Computed values

As$_{2}$Se$_{3}$, neutral antisite As on the Se sublattice (As$_{\mathrm{Se}}$) (site 1 of 2) in a sheet, 30-atom simulation cell / PBEsol / E$_{vac}$ − E$_{VBM}$ 5.06 eV
Na$_{2}$CoRuO$_{4}$ (sodium cobalt ruthenium oxide) (C2/m), (010) surface plane, thickness t = 6.1 Å / PBE / E$_{vac}$ − E$_{VBM}$ 3.42 eV
ordered InSe$_{0.5}$S$_{0.5}$ (R3m), two-dimensional crystal, 1 ML / PBE+D3(BJ) (remark: doubtful) / E$_{vac}$ − E$_{VBM}$ 6.09 eV
MoO3-II (P21/m), sheet, 1 layer / HSEsol / E$_{vac}$ − E$_{VBM}$ 9.62 eV; vs experimental value: MoO3 (Pnma): ionisation energy 9.5 eV
ordered Zr$_{0.5}$Ti$_{0.5}$SnS$_{4}$ (P2), two-dimensional crystal, 1 ML / PBE+D3(BJ) / E$_{vac}$ − E$_{VBM}$ 6.57 eV
ordered Hf$_{0.5}$Zr$_{0.5}$S$_{2}$ (P2/m), two-dimensional crystal, thickness of 2 layers / LDA / E$_{vac}$ − E$_{VBM}$ 6.50 eV
ordered MoS$_{0.5}$Te$_{1.5}$ (Pmc2$_{1}$), two-dimensional crystal, thickness of 2 layers / rev-vdW-DF2 (remark: doubtful) / E$_{vac}$ − E$_{VBM}$ 4.55 eV
ordered Sb$_{2}$Se$_{2.5}$S$_{0.5}$, two-dimensional crystal / PBEsol / E$_{vac}$ − E$_{VBM}$ 5.72 eV
(11$\bar{2}$0) ordered In$_{0.5}$Al$_{0.5}$YN$_{2}$ surface (P3m1), thickness t = 3.6 Å / RPBE / E$_{vac}$ − E$_{VBM}$ 3.36 eV
RbF (rubidium fluoride), thin (001)-oriented layer, roughly 11 Å in thickness, outermost Rb sites occupied by Ag / LDA / E$_{vac}$ − E$_{VBM}$ 6.76 eV
(11$\bar{2}$0) Sc$_{3}$C$_{2}$F surface (P$\bar{3}$m1), thickness t = 5.0 Å / PBEsol / E$_{vac}$ − E$_{VBM}$ 3.45 eV
(11$\bar{2}$0) ZnSiN$_{2}$ surface (R3m), thickness t = 9.3 Å / HSE06@PBE / E$_{vac}$ − E$_{VBM}$ 6.40 eV
SnSSe (Pm), sheet, 1 layer / PBE+D3(BJ) / E$_{vac}$ − E$_{VBM}$ 6.12 eV
Cd2SeTe (P3m1), (11-20) surface, 4.5 Å film / PBEsol / E$_{vac}$ − E$_{VBM}$ 5.72 eV
Li2PbGeS4 (I-42m), (100) surface, 9.7 Å film / HSE06@PBE / E$_{vac}$ − E$_{VBM}$ 6.76 eV
GeSe$_{2}$ (P$\bar{3}$m1), two-dimensional crystal, 1 ML / RPBE+D3 / E$_{vac}$ − E$_{VBM}$ 5.24 eV
WSeTe (P63mc), sheet, 3 layers / r2SCAN+rVV10 (remark: doubtful) / E$_{vac}$ − E$_{VBM}$ 3.48 eV
ordered GeSe$_{0.75}$S$_{0.25}$, two-dimensional crystal / PBE / E$_{vac}$ − E$_{VBM}$ 4.14 eV
WTe2 (R3m), sheet, 1 layer / LDA / E$_{vac}$ − E$_{VBM}$ 4.81 eV
ordered Mg$_{0.5}$Cd$_{0.5}$I$_{1.25}$Cl$_{0.75}$, two-dimensional crystal / PW91 / E$_{vac}$ − E$_{VBM}$ 6.13 eV
monoclinic InSe, two-dimensional crystal, thickness of 2 layers / r2SCAN+rVV10 / E$_{vac}$ − E$_{VBM}$ 5.66 eV
(010) ordered Ga$_{0.75}$In$_{0.25}$N surface (Cm), thickness t = 6.6 Å / HSE06@PBE / E$_{vac}$ − E$_{VBM}$ 6.39 eV
(110) ReMoS$_{2}$Te$_{2}$ surface (Imm2), thickness t = 10.0 Å / RPBE / E$_{vac}$ − E$_{VBM}$ 4.45 eV
InBi$_{2}$SbTe$_{6}$, two-dimensional crystal / HSE03 (remark: doubtful) / E$_{vac}$ − E$_{VBM}$ 5.33 eV
InP (indium phosphide), (110) surface plane, thickness t = 6.2 Å / WC / E$_{vac}$ − E$_{VBM}$ 5.21 eV; vs experimental value: ionisation energy 5.69 eV (zincblende, (110) face, 300 K, photoemission)
(11$\bar{2}$0) ordered Mg$_{0.5}$Zn$_{0.5}$O surface (P3m1), thickness t = 6.6 Å / HSE06@PBE / E$_{vac}$ − E$_{VBM}$ 7.30 eV
(11$\bar{2}$0) 3R-CuLaO$_{2}$ surface, thickness t = 7.6 Å / r2SCAN / E$_{vac}$ − E$_{VBM}$ 3.70 eV
BeZnO$_{2}$ (beryllium zinc oxide) (I$\bar{4}$2d), (110) surface plane, thickness t = 4.6 Å / PBEsol / E$_{vac}$ − E$_{VBM}$ 6.28 eV
(100) SnGeSi surface (Imm2), H-terminated 4.1 Å slab / PBE / E$_{vac}$ − E$_{VBM}$ 4.90 eV
HfSnMoS6, sheet / r2SCAN / E$_{vac}$ − E$_{VBM}$ 5.94 eV
ordered In$_{0.5}$Ga$_{0.5}$Se (Pm), two-dimensional crystal, thickness of 2 layers / PBE+D3(BJ) / E$_{vac}$ − E$_{VBM}$ 5.54 eV
(110) rutile SnO$_{2}$ surface (P4$_{2}$/mnm), thickness t = 13.5 Å / RPBE / E$_{vac}$ − E$_{VBM}$ 7.34 eV; vs experimental value: SnO2 (rutile, P42/mnm): ionisation energy 8.5 eV